In the lab, Na3Sb (hexagonal, P63/mmc) shows a band gap of 1.1 eV (n-type photocathode).
Task: estimate the HSE06 result for cubic sodium antimonide in Fm-3m, #225 (+0.75% biaxial strain in the (001) plane).
Answer: theoretical Eg (direct) 1.098 eV

Q: What does HSE06 give for KBaSeI in P4/mmm, #123?
A: The theoretical Eg (direct) is 3.211 eV.

Q: What does LDA give for InGa2AlAs4 in Amm2 (-3% uniaxial strain along [100]) (remark: doubtful: the gap is so narrow that the bands may be crossed or inverted)?
A: The theoretical Eg (direct) is 0.022 eV.

Q: What does HSE06 give for barium nitride in R-3c, #167?
A: The theoretical Eg (direct) is 0.759 eV.

Task: estimate the PBE0-1/3 result for ordered Mg0.75Zn0.25O in Cmmm, #65.
Answer: theoretical Eg (direct) 6.941 eV

Task: estimate the HSE06 result for BaAl2S2Se2 in Cccm, #66.
Answer: theoretical Eg (direct) 4.353 eV

Task: estimate the DD-r2SCANH result for ScBiO2I2 in P4mm.
Answer: theoretical Eg (direct) 3.738 eV

Task: estimate the evGW@r2SCAN result for GaAsSiTe in P3m1, #156.
Answer: theoretical Eg (direct) 1.118 eV

Q: What does LC-ωPBE give for ordered Sc0.75Al0.25N in Pm-3m, #221?
A: The theoretical Eg (direct) is 6.325 eV.

Q: What does ωB97X give for Cd3Mg3S2Se4 in P-3m1?
A: The theoretical Eg (direct) is 6.071 eV.

Task: estimate the r2SCAN+rVV10 result for CrGe2 in P6222.
Answer: theoretical Eg (direct) 0.457 eV

Task: estimate the PBE0 result for Lu2Y2GaN5 in R-3m, #166 (on the lattice of Lu2In2GaN5).
Answer: theoretical Eg (direct) 2.680 eV

Q: What does HSE06 give for 4H-germanium in P63/mmc, #194 (-0.8% uniaxial strain along [11-20])?
A: The theoretical Eg (direct) is 0.555 eV, the E_strain is 0.662 meV/atom and the uniaxial normal stress (compression negative) is -1.161 GPa.

Task: estimate the r2SCAN result for SnSi5 in I-4m2, #119 (+1.5% uniaxial strain along [001]).
Answer: theoretical Eg (direct) 0.549 eV

Task: estimate the TASK result for Bi3AlS6 in R3m, #160 (on the lattice of Bi3AlSe6).
Answer: theoretical Eg (direct) 2.032 eV

Task: estimate the HLE17 result for ordered ZnS0.5Se0.5 in P-4m2, #115.
Answer: theoretical Eg (direct) 2.641 eV

Q: What does HSE06 give for AgY2AsTe2 in I-4m2, #119 (on the lattice of AgIn2AsTe2)?
A: The theoretical Eg (direct) is 1.917 eV.

Q: What does DD-PBE0 give for ScZnAlO4 in Imma (on the lattice of ScZnGaO4)?
A: The theoretical Eg (direct) is 5.886 eV.

Q: What does HSE06 give for Sr2TaNbO7 in Cm (-4.5% biaxial strain in the (001) plane, other dimensions held)?
A: The theoretical Eg (direct) is 5.955 eV.

Experiment gives InSb (cubic, F-43m) at ambient pressure a band gap of 0.18 eV (300 K).
Q: What does B1WC give for indium antimonide (at 1 GPa)?
A: The theoretical Eg (direct) is 0.460 eV.

Experiment gives unstrained InSe (rhombohedral, R3m) a smallest direct gap of 1.35 eV.
Task: estimate the r2SCAN+D3(BJ) result for gamma-indium monoselenide in R3m, #160 (-3% biaxial strain in the (0001) plane).
Answer: theoretical Eg (direct) 1.413 eV

Task: estimate the LDA result for Mg2ZnO3 in P-3m1, #164.
Answer: theoretical Eg (direct) 3.470 eV

Q: What does PBEsol give for K2PdClBr3 in Amm2, #38?
A: The theoretical Eg (direct) is 1.217 eV.

Q: What does mBEEF give for LiSn2I5 in C2, #5 (+2% uniaxial strain along [100])?
A: The theoretical Eg (direct) is 1.776 eV.

Q: What does HSE06 give for Sr2Se3 in I41md, #109 (on the lattice of Ba2Se3)?
A: The theoretical Eg (direct) is 1.523 eV.

Measurements on ZnGa2GeN4 (alloy, P63mc) find a band gap of 3.02 eV.
Q: What does HSE06 give for ZnGa2GeN4 in I-42m, #121?
A: The theoretical Eg (direct) is 2.991 eV.

Q: What does HSE06 give for Rb2AuF in R-3m, #166?
A: The theoretical Eg (direct) is 3.176 eV.

Task: estimate the HSE06 result for B3N2P in P3m1, #156.
Answer: theoretical Eg (direct) 2.754 eV

Task: estimate the PBEsol+SOC result for half-Heusler HfPdSn in F-43m (at 1 GPa).
Answer: theoretical Eg (direct) 1.016 eV

Q: What does HSE06 give for TaIrCuAl in F-43m?
A: The theoretical Eg (direct) is 1.707 eV.

Task: estimate the HSE06 result for Mg4SnS4Te in R3m, #160 (on the lattice of Cd4SnS4Te).
Answer: theoretical Eg (direct) 2.151 eV

Task: estimate the vdW-DF-cx result for AgAuS in P21/m, #11 (+2% biaxial strain in the (100) plane, other dimensions held).
Answer: theoretical Eg (direct) 0.425 eV